DFT-HSE06 run on KNaNb2O6 (Pm, no. 6), (001) biaxial strain, ε = -2.25% finished: calculated smallest direct gap = 4.217 eV
PET-OMat-S (machine-learned potential) run on KNaCd2Bi2 (P4mm) finished: volume = 33.8 Å³/atom
PET-OMAD-S (machine-learned potential) run on CrB4 (Immm, no. 71), (001) biaxial strain, ε = +1.6% finished: volume = 7.5 Å³/atom; vs experiment: unstrained CrB4 (Immm): volume = 7.45 Å³/atom (diffraction)
HISS run on CdIr2Sn2 (P-3m1, no. 164), (0001) biaxial strain, ε = +2% finished: density of states within about 0.2 eV of the Fermi level = 0.314 states/eV per atom, energy relative to the unstrained cell = 11.97 meV/atom, mean in-plane stress, positive in tension = 4.841 GPa
RS-DDH run on orthorhombic Sb2Se3, -3% biaxial strain parallel to (100), zero out-of-plane strain finished: calculated smallest direct gap = 1.224 eV; vs experiment: unstrained Sb2Se3 (orthorhombic, Pnma): smallest direct gap = 1.17 eV (298 K)
PET-MAD-S 1.6 (machine-learned potential) run on hexagonal WSi2 (P6_222, no. 180), uniaxial strain ε = +0.8% along [11-20] (remark: without LO-TO splitting) finished: highest zone-center phonon frequency = 431 cm-1; vs experiment: WSi2 (I4/mmm): highest zone-centre phonon = 450 cm⁻¹ (film, Raman scattering)
DFT (LDA) run on GaAsO4 (I41/amd) finished: mean electronic relative permittivity = 4.342, long-wavelength refractive index (mean over directions) = 2.084, birefringence (extraordinary less ordinary index) = 0.154
DFT-PBEsol run on SrMg4SO4 (C2/m, no. 12) finished: volume = 12.9 Å³/atom
DFT-PBEsol run on Y3CuSi2Al3 (P-62m, no. 189), lattice fixed to that of Y3CuGa2Al3 finished: phonon-limited resistivity at 300 K = 39.6 μΩ cm
TPSS run on NbNi (P4/mmm, no. 123) finished: formation energy = -0.15 eV/atom; vs experiment: Nb6.5Ni6.5 (alloy, R-3m): formation enthalpy = -293.8 kJ/mol (calorimetry)
DFT-PBEsol run on Sn3TeSeI2 (Cm, no. 8) (remark: doubtful) finished: mean electronic relative permittivity = 16.61, long-wavelength refractive index (mean over directions) = 4.076
DFT-r2SCAN run on ZrGa2 (P6/mmm, no. 191), shear strain of +4.5% between the [0001] and [11-20] directions finished: mean distance to the nearest neighbour = 2.551 Å, shortest distance from Ga to its first shell of neighbours = 2.361 Å, longest distance from Ga to its first shell of neighbours = 2.363 Å